With r2SCAN+U+rVV10, we obtain for nickel dioxide (NiO₂) [P6₃/mmc] a calculated Eg^dir of 1.81 eV.
With hybrid DFT (HSE06), we obtain for Na₃GeTe₃ [P2₁/c] a calculated Eg^dir of 2.06 eV, a calculated band gap including spin-orbit coupling of 1.99 eV and a calculated direct gap Eg,dir with spin-orbit coupling included of 2.00 eV.
With hybrid DFT (HSE06), we obtain for ZrSnSi₂O₇ [C2] a calculated Eg^dir of 4.22 eV, a calculated band gap including spin-orbit coupling of 4.19 eV and a calculated direct gap Eg,dir with spin-orbit coupling included of 4.19 eV.
With hybrid DFT (HSE06), we obtain for ScSe2Br2 [P-1] a calculated Eg^dir of 2.06 eV and a calculated band gap including spin-orbit coupling of 1.88 eV.
Calculations on In₂ZrBr₄Cl₂ [C2/m] with hybrid DFT (HSE06) yield a calculated Eg^dir of 3.11 eV and a calculated band gap including spin-orbit coupling of 2.82 eV.
Calculations on C₄H₇AsO₂S₂ [Fdd2] with hybrid DFT (HSE06) yield a calculated Eg^dir of 4.39 eV and a calculated band gap including spin-orbit coupling of 4.35 eV.
Measurements on Sr2WO5 (Pna21) find a band gap of 4.0 eV (powder, UV-vis diffuse reflectance). Calculations on Sr2WO5 [Pnma] with GW (G₀W₀@r2SCAN) yield a calculated Eg^dir of 4.90 eV, a renormalisation factor Z at the valence-band maximum of 0.76, a quasiparticle weight at the conduction band minimum of 0.80, a calculated band gap including spin-orbit coupling of 4.86 eV and a calculated direct gap Eg,dir with spin-orbit coupling included of 4.87 eV.
Calculations on Rb₈As₂Se [Immm] with hybrid DFT (HSE06) yield a calculated Eg^dir of 1.00 eV and a calculated band gap including spin-orbit coupling of 0.81 eV.
Calculations on Cs2PbGeBr6 [Fm-3m] with hybrid DFT (HSE06) yield a calculated Eg^dir of 1.49 eV, a calculated band gap including spin-orbit coupling of 0.69 eV and a calculated direct gap Eg,dir with spin-orbit coupling included of 0.69 eV.
Calculations on rubidium bisulfate (RbHSO₄) [Pc] with hybrid DFT (HSE06) yield a calculated Eg^dir of 7.43 eV and a calculated band gap including spin-orbit coupling of 7.37 eV.
With hybrid DFT (HSE06), we obtain for the cesium niobium nitride CsNbN₂ [Fd3̄m] a calculated Eg^dir of 2.58 eV and a calculated band gap including spin-orbit coupling of 2.56 eV.
Calculations on Rb₂AsHCl₆ [Cm] with hybrid DFT (HSE06) yield a calculated Eg^dir of 4.44 eV and a calculated band gap including spin-orbit coupling of 4.13 eV.